neptunium diboride [P6/mmm] was studied in AM05, where its volume equals 10.3 Å³ per atom. When it is measured, the volume is 11.49 Å³/atom (diffraction). LiAgAl2Sn2Se8 [Imm2] (+1.5% uniaxial strain along [001]) was studied in GW (G0W0@PBEsol), where its calculated smallest direct gap equals 0.637 eV and its median energy of the optical transitions equals 4.980 eV. Within HSE06, CrMoS4Cl [P4/nmm] (remark: doubtful: it includes the strain energy of another functional's geometry) is found to have a formation energy of -0.45 eV per atom. Within WC, TlNiAlF6 [P312] (+3.6% biaxial strain in the (0001) plane) is found to have a magnetic moment of 0.22 μB per atom. Within MS1, Hf2ZrVN4 [Pmmm] (on the lattice of Hf2ZrTiN4) is found to have a density of states within about 0.2 eV of the Fermi level of 0.262 states/eV per atom, a spin polarisation near the Fermi level of -5.15 % and a largest spin moment on one atom of 2.109 μB. Within PET-OMat-S (machine-learned potential), Zr6Si2BC [C2/m] is found to have a formation energy of -0.74 eV per atom. Within r2SCAN, IrSn4 [Ccce] (+1% uniaxial strain along [001]) is found to have a longest distance from Ir to its first shell of neighbours of 2.774 Å and a mean transverse strain of -0.230 %. Within rSCAN, VAu [P4/mmm] (+3% uniaxial strain along [001], other dimensions held) is found to have a calculated band gap of 0.00 eV. TiVNi2Si4 [P4/mmm] (P4/mmm order with 33% unlike pairs) was studied in r2SCAN, where its volume equals 12.2 Å³ per atom. Within r2SCAN, CaIr2In2 [I4/mmm] (started as Fmmm) is found to have a volume of 21.7 Å³ per atom. Within r2SCAN+D3(BJ), alpha-CF4 [C2/c] (at 4 GPa) (remark: doubtful: two programs disagree under rVV10) is found to have a volume of 10.1 Å³ per atom. When CF4 (C2/c) at ambient pressure is measured, the volume is 13.28 Å³/atom (diffraction). MgSc2Ir [P4/mmm] was studied in LDA (VWN), where its density of states within about 0.2 eV of the Fermi level equals 0.653 states/eV per atom and its mean Fermi velocity equals 3.737 10⁵ m/s.